Simulation summary

formula & space group & theory & volume per atom [Å^3/atom] & experiment \\
\hline
monoclinic ZrO$_2$ & P2$_1$/c & PBE & 12.0 & volume = 11.88 Å³/atom (diffraction) \\